Calculated properties

We ran r2SCAN meta-GGA on a neutral Zn vacancy (site 1 of 3) in 9R-ZnS [R3m] (24-atom cell, S-rich) (remark: doubtful: it includes the strain energy of another functional's geometry) and found that its ΔE$_f$ is 2.6 eV.
We ran optB88-vdW on neutral H in an interstitial position (H$_{i}$) in ZrHfS$_2$Se$_2$ [Pm] (periodic cell with 24 atoms) and found that its calculated width of the largest electronic gap close to E$_F$ is 0.585 eV and its calculated ε(lowest unoccupied) − ε(highest occupied) is 0.000 eV.
When a neutral Pt vacancy in L12 Pt3Pb [Pm-3m] (32-atom cell) is calculated with DFT (PBEsol), the mean outward NN displacement Δr around the defect is -0.041 Å and the displacement d$_{max}$ of the most displaced host atom is 0.157 Å.
When a 2D form of Cd$_2$AsI [P3m1] (3-layer slab) is calculated with PBE+D3(BJ), the average nearest-neighbor distance is 2.686 Å, the thickness t measured between outermost atomic centres is 19.31 Å and the average interlayer distance d is 7.581 Å.
When NiCoSi$_4$(101) [P4/mmm] (9.2 Å thick layer) is calculated with MACE-MPA-0 (machine-learned potential), the specific surface energy is 1.3 J m⁻².
When B$_2$NP(11-20) [R3m] (4.4 Å thick layer) is calculated with DFT (PBEsol), the specific surface energy is 1.1 J m⁻².
As measured, InP (F-43m) has a work function of 4.65 eV ((110) face). We ran DFT (PBE) on rocksalt indium phosphide(110) [Fm-3m] (9.8 Å thick layer) and found that its electron work function is 4.6 eV.
When Ta substituting for Nb (site 1 of 6) in Nb2CN [P3m1] (5.56% Ta) is calculated with r2SCAN meta-GGA, the electronic DOS in a window of about ±0.4 eV centered on the Fermi energy is 0.381 states/eV per atom.
We ran PBEsol+SOC on La substituting for Na in NaCu2 [Fd-3m] (1 in 8) and found that its electronic DOS in a window of about ±0.4 eV centered on the Fermi energy is 0.350 states/eV per atom.
In experiments on GaAs (F-43m), the ionisation energy is 5.56 eV. When 2H-gallium arsenide(10-10) (10.4 Å thick layer) is calculated with HSE06@PBE, the VBM depth below vacuum is 5.2 eV.
We ran RPBE on AlB2-type HfB2 [P6/mmm] and found that its electronic DOS in a window of about ±0.4 eV centered on the Fermi energy is 0.093 states/eV per atom.
Experiment gives bulk Zn2CaSb2 (P-3m1) a band gap of 0.26 eV (polycrystal, thermal gap from the Seebeck maximum). We ran DFT (PBE) on Zn$_2$CaSb$_2$(10-11) [P-3m1] (10.4 Å thick layer) and found that its calculated band gap is 0.4 eV.
We ran DFT (PBE) on F substituting for O (F$_{O}$) (site 1 of 6) in ordered Hf$_{0.25}$Zr$_{0.75}$O$_2$ [Pmm2] (F doping level: 6.25%) and found that its unit-cell parameter a is 3.445 Å, its lattice constant b is 7.757 Å, its unit-cell parameter c is 5.206 Å, its average bond length at the dopant site (2 nearest neighbors) is 2.238 Å and its change in average atomic volume is 0.731 %.
We ran Stillinger-Weber (force field) on ordered CdSe$_{0.75}$S$_{0.25}$ [P-43m] and found that its mean atomic volume is 27 Å3/atom.
We ran DFT (PBE) on Ta$_2$BP(11-20) [R-3m] (8.3 Å thick layer) and found that its electron work function is 4.2 eV.
Experimentally, CdSe2O5 (C2/c) has a = 8.024, b = 11.319, c = 6.02 Å (on the paper's own axes). When CdSe$_2$O$_5$ [C2/c] is calculated with DFT (PBEsol), the unit-cell parameter a is 8.092 Å, the lattice constant b is 11.34 Å, the unit-cell parameter c is 5.934 Å, the mass density is 4.852 g/cm3, the average nearest-neighbor distance is 1.776 Å and the ∠(a, c) of the conventional cell is 118.2 °.
When a 2D form of lanthanum tritelluride (LaTe$_3$) is calculated with DFT (PBE), the electron work function is 5.1 eV.
We ran r2SCAN meta-GGA on Cl substituting for C (Cl$_{C}$) (next to 6 Ta) in TiTa$_3$C$_4$ [Pm-3m] (1/16 substitution) and found that its electronic DOS in a window of about ±0.4 eV centered on the Fermi energy is 0.288 states/eV per atom.
We ran PW91 on B3 magnesium selenide(110) (4.2 Å thick layer) (remark: doubtful: it includes the strain energy of another functional's geometry) and found that its specific surface energy is 0.4 J m⁻².
When NbMnO$_4$ [I-4m2] is calculated with PET-OMat-S (machine-learned potential) (remark: doubtful: it relaxed to a cell whose proportions differ from the given one's by over 8%), the mean atomic volume is 13 Å3/atom.
We ran r2SCAN meta-GGA on a neutral missing Te atom (v$_{Te}$) (site 2 of 6) in a sheet of BiScSb$_2$Te$_6$ (periodic cell with 20 atoms) (remark: doubtful) and found that its CBM depth below vacuum is 4.6 eV.
We ran DFT (PBE) on a 2D form of molybdenum ditelluride (MoTe$_2$) and found that its CBM depth below vacuum is 3.2 eV.
We ran r2SCAN meta-GGA on Ga substituting for Zn (Ga$_{Zn}$) (site 1 of 3) in AlInZn$_3$O$_6$ [R3m] (1/12 substitution) and found that its unit-cell parameter a is 3.255 Å, its unit-cell parameter c is 41.37 Å, its average bond length at the dopant site (4 nearest neighbors) is 1.887 Å and its change in average atomic volume is 0.589 %.
We ran HSE06@PBE on a 2D form of WSSe [P3m1] (3-layer slab) (remark: doubtful) and found that its CBM depth below vacuum is 3.6 eV.